When NbWMo2S8 (P3m1) (biaxial ε_∥ = +2.25%, (0001) plane) is calculated with r2SCAN meta-GGA (remark: doubtful: the average over energy may be far from the value at the Fermi level itself, and can even change the other way), the density of states within about 0.4 eV of the Fermi level is 0.187 states/eV per atom.
When Nb3CN2 (C2/m) (+1.2% [001] uniaxial strain) is calculated with r2SCAN meta-GGA, the density of states within about 0.4 eV of the Fermi level is 0.361 states/eV per atom, the energy relative to the unstrained cell is 1.899 meV/atom and the uniaxial stress, positive in tension is 4.503 GPa.
When WNb3Se7Te (P3m1) (-0.75% biaxial strain in the (0001) plane) is calculated with GFN1-xTB (tight binding), the density of states within about 0.4 eV of the Fermi level is 0.843 states/eV per atom, the energy relative to the unstrained cell is 0.469 meV/atom and the mean in-plane stress, positive in tension is -0.779 GPa.
When Zr2GeSiS8 (Pmmm) is calculated with DFT (PBEsol), the density of states within about 0.4 eV of the Fermi level is 0.237 states/eV per atom.
We ran DFT-LDA on CdGe2ZnO4 (P4mm) (at 3 GPa) and found that its density of states within about 0.4 eV of the Fermi level is 0.090 states/eV per atom.
We ran rev-vdW-DF2 on W2MoReS8 (P3m1) and found that its density of states within about 0.4 eV of the Fermi level is 0.250 states/eV per atom.
We ran DFT-LDA on ZrMn4Al8 (I4/mmm) and found that its density of states within about 0.4 eV of the Fermi level is 0.724 states/eV per atom.
When WCo3Si8 (Cmmm) is calculated with DFT (PBE), the density of states within about 0.4 eV of the Fermi level is 0.473 states/eV per atom.
When WNb2ReS8 (Pmm2) is calculated with r²SCAN+rVV10, the density of states within about 0.4 eV of the Fermi level is 0.250 states/eV per atom.
When La2FeCoO6 (C2/m) is calculated with DFT (PBEsol), the density of states within about 0.4 eV of the Fermi level is 0.538 states/eV per atom, the spin polarisation near the Fermi level is -52.35 % and the largest spin moment on one atom is 2.708 μB.
As measured, PtCo (P4/mmm) has an ordered moment of 1.7 μB (for Co, on a powder). We ran DFT (PBEsol) on L10 PtCo (remark: not the ground state; doubtful: the run may have ended in a false, metastable or unconverged electronic or spin state) and found that its density of states within about 0.4 eV of the Fermi level is 1.553 states/eV per atom and its largest spin moment on one atom is 1.513 μB.
We ran LAK on TaZr5C4Si2 (P-3m1) (in the unit cell of TaTi5C4Si2) and found that its density of states within about 0.4 eV of the Fermi level is 0.241 states/eV per atom.